First-principles data

At the r2SCAN, for one domain at 0 K level, H2Na7O12P3 (space group Pc) shows a size of the longitudinal piezoelectric coefficient d along c of 15.5 pC/N. According to Boltzmann equation in PET-MAD, on a structure that the potential relaxed and DFT didn't, AsRhS (space group Pca2_1) (temperature: 300) has a mean lattice thermal conductivity at 300 K by the Boltzmann equation in a learned potential of 32.31 W/(m K), a lattice thermal conductivity in its best direction at 300 K by the Boltzmann equation in a learned potential of 35.07 W/(m K), a lattice thermal conductivity in its worst direction at 300 K by the Boltzmann equation in a learned potential of 29.45 W/(m K), a ratio of the best direction's lattice thermal conductivity to the worst's at 300 K by the Boltzmann equation in a learned potential of 1.19, a mean lattice thermal conductivity with one isotope of each element at 300 K by the Boltzmann equation in a learned potential of 32.39 W/(m K) and a mean width of the phonons, as a share of their frequency, at 300 K by the Boltzmann equation in a learned potential of 0.3 %. According to r²SCAN, FKO4SZn (space group P6_3) has a density of 3.00 g/cm³, an energy above competing phases of 57 meV/atom and a cohesive energy of 4.12 eV/atom. At the r²SCAN level, HMn3Sn (space group Pm-3m) shows a largest atomic moment of 3.18 μB, a magnetisation of 0.00 T, a size of the spin polarisation at Fermi level of 0.0 % and a lead of parallel spins over the best other order of -91 meV per magnetic atom. According to r²SCAN, Ta2Ni2H3 (space group Cm) has a net magnetic moment of 0.00 μB per atom. At the r²SCAN level, NbRe2Ta (space group Fm-3m) shows a formation energy of -0.43 eV per atom. At the r²SCAN level, OTi3 (space group P6_322) shows a volume of 13.6 Å³ per atom. In the lab, OTi3 (P-31c) shows a volume of 13.72 Å³/atom (diffraction). According to r2SCAN+rVV10, NbWO3Cl4 (space group Cm) has a volume of 21.4 Å³ per atom. At the r2SCAN+D4 level, WMoO6 (space group P21/m) shows a volume of 13.7 Å³ per atom. According to r²SCAN, La3O14Sb3Zn2 (space group R-3m) has a volume of 13.1 Å³ per atom. According to r²SCAN, LiNiSb (space group P4/nmm) has a density of 6.09 g/cm³, a cohesive energy of 3.33 eV/atom and a states at Fermi level of 0.654 per eV per atom. At the PBEsol level, InPt2Y (space group P6_3/mmc) shows a net magnetic moment of 0.00 μB per atom. According to r2SCAN+rVV10, NbO6Re (space group R3) has a volume of 13.0 Å³ per atom. According to r²SCAN, KO12VW3 (space group P1) has a net magnetic moment of 0.00 μB per atom. At the r2SCAN+rVV10 level, Ag4SbSe4Br (space group I-4) shows a volume of 25.7 Å³ per atom. According to r2SCAN+rVV10, Br2La (space group I4/mmm) has a net magnetic moment of 0.00 μB per atom. At the r2SCAN+rVV10 level, Au2LaSi2 (space group I4/mmm) shows a density of 10.10 g/cm³, an energy above competing phases of -40 meV/atom, a cohesive energy of 5.00 eV/atom and a states at Fermi level of 0.26 per eV per atom. At the r²SCAN level, MgO2Ti (space group R3m) shows a volume of 9.4 Å³ per atom. According to r2SCAN+rVV10, BiCl3F2Rb2 (space group P2_1/m) has a volume of 24.9 Å³ per atom. At the r²SCAN level, HfSiTe (space group P4/nmm) shows a formation energy of -0.79 eV per atom. According to r²SCAN, F10K3N6P5 (space group R-3) has a volume of 13.6 Å³ per atom. According to HSE06, As2Ba2Zn (space group Ibam) has a net magnetic moment of 0.00 μB per atom. According to HSE06, BaCs2O6Te2 (space group R-3m) has a theoretical band gap of 4.66 eV. At the an independent-particle absorption spectrum (r2SCAN, shifted to G0W0's gap) level, HfS3Sn (space group Pnma) (gap: G0W0, wavelength: 589, thickness: 500) shows a theoretical height of the onset of absorption above the band gap of 0.47 eV, a refractive index at 589 nm of 2.91 and a birefringence at 589 nm of 0.142.